First-principles data

## intermetallic Li3Au (space group Fm-3m)
r2SCAN results
volume per atom: 15.3 Å^3/atom
lab value: volume = 15.64 Å³/atom (diffraction)

## Ca2Pd2Bi (space group Immm)
r2SCAN results
volume per atom: 23.5 Å^3/atom

## potassium sodium uranium bromide KNa2UBr6 (space group R3)
r2SCAN+U results
volume per atom: 34.5 Å^3/atom

## terbium nickel bromide Tb6NiBr10 (space group P-1)
r2SCAN+rVV10 results
volume per atom: 30.3 Å^3/atom

## La2CCl (space group R-3m)
r2SCAN results
volume per atom: 23.7 Å^3/atom
lab value: volume = 23.54 Å³/atom (diffraction)

## potassium barium uranium bromide KBaUBr6 (space group P-31c)
r2SCAN+U results
volume per atom: 41.8 Å^3/atom

## CsV2SbO8 (space group P-3)
r2SCAN results
volume per atom: 17.4 Å^3/atom

## cesium sodium molybdenum fluoride CsNa2MoF6 (space group P21/c)
r2SCAN+U results
volume per atom: 17.0 Å^3/atom